formula; space group; system; functional; remark; result; experimental value
orthorhombic MoNb3O8; Cmmm; -3% biaxial strain in the (100) plane, other dimensions held; DFT-r2SCAN; -; "mean distance to the nearest neighbour 1.966 Å; shortest distance from Nb to its first shell of neighbours 1.936 Å; longest distance from Nb to its first shell of neighbours 2.090 Å"; -
fluorite-type CoSi2; -; -1.5% biaxial strain in the (001) plane; GFN1-xTB (tight binding); -; lowest optical phonon at the zone centre (negative if imaginary) 286.8 cm⁻¹; -
fluorite-type LaH2; Fm-3m; -; DFT (LDA); -; volume 14.3 Å³ per atom; volume = 15.09 Å³/atom (diffraction)
VWS2Se2; -; sheet; DFT-PBE; doubtful; work function 5.75 eV; -
tetragonal CoFeGa2; P4/mmm; -3.6% uniaxial strain along [110]; DFT-PBE; -; calculated band gap 0.00 eV; -
beta-HgS; -; on the lattice of CdS; BLYP; -; "shear modulus (Hill average) 13.54 GPa; Young's modulus (Hill average) 37.39 GPa; elastic constant C11 61.33 GPa; elastic constant C12 47.80 GPa; elastic constant C44 21.48 GPa; Poisson's ratio (Hill average) 0.381"; unstrained HgS (β, F-43m): C11 = 81.3 GPa (300 K), C12 = 62.2 GPa (300 K), C44 = 26.4 GPa (300 K)
Na3AsSe4; I-43m; on the lattice of Na3PSe4; PET-OMAD-S (machine-learned potential); -; bulk modulus 25 GPa; -
monoclinic B8CoMn; P2/m; -; vdW-DF-cx; -; net moment 0.06 μB per atom; -